Calculated properties

Compound; Space group; System; Theory; Remark; Result; experiment
MgNiO3; R-3; neutral interstitial H (H_i), supercell size: 40 atoms; DFT (PBEsol); -; "net spin moment of the cell 1 μB; largest spin moment on one atom 0.692 μB"; -
La2ZnCrO6; R-3; (11-20) surface plane, slab thickness = 5.5 Å; DFT (r2SCAN); -; electron affinity 3.37 eV; -
Rh5Zn4Si; P4/mmm; (101) surface plane, slab thickness = 5.8 Å; DFT (r2SCAN); -; density of states within about 0.2 eV of the Fermi level 0.750 states/eV per atom; -
arsenic(III) selenide (As2Se3); C2/m; isolated sheet, 1 ML; HSE06@PBE; -; calculated smallest direct gap 1.384 eV; bulk As2Se3 (phase not stated): smallest direct gap = 2.0 eV (single crystal, 300 K, optical absorption)
ordered Zr0.8Ti0.2N; I4/m; neutral N self-interstitial (N_i), relative to the pure elements, supercell of 30 atoms; PET-MAD-S 1.6 (machine-learned potential); -; formation energy 2.60 eV; -
HfNb2B4; Immm; neutral O interstitial, 35-atom cell, from the pure elements; AM05; doubtful: it includes the strain energy of another functional's geometry; formation energy -0.10 eV; -
ordered GaP0.6As0.4; Imm2; -; hybrid DFT (HSE06); -; "calculated widest gap near the Fermi level 2.045 eV; calculated gap between filled and empty levels 2.045 eV"; GaP0.6As0.4 (alloy, F-43m): band gap = 2.1 eV (300 K)
Nb3Au; P4/mmm; (110) surface plane, slab thickness = 11.9 Å; DFT (r2SCAN); -; "mean distance to the nearest neighbour 2.759 Å; distance between the film's outermost nuclei 9.497 Å; shortest distance between two atoms 2.692 Å"; -
Ag2PdF4; -; slab model of the (010) surface, ≈9-Å-thick layer, indices in the ordered crystal's lattice basis; HSEsol; -; electron affinity 4.20 eV; -
Ag3AuCd2O8; P-1; -; DFT (PBEsol); -; volume 12.4 Å³/atom; -
LiSr3TaO6; R-3c; -; SCAN+rVV10; -; "calculated widest gap near the Fermi level 4.252 eV; calculated gap between filled and empty levels 4.252 eV"; -
Cu3Nb2O8; P-1; (010) surface plane, slab thickness = 9.6 Å; DFT (PBEsol); "not the ground state; doubtful"; ionization energy 3.41 eV; -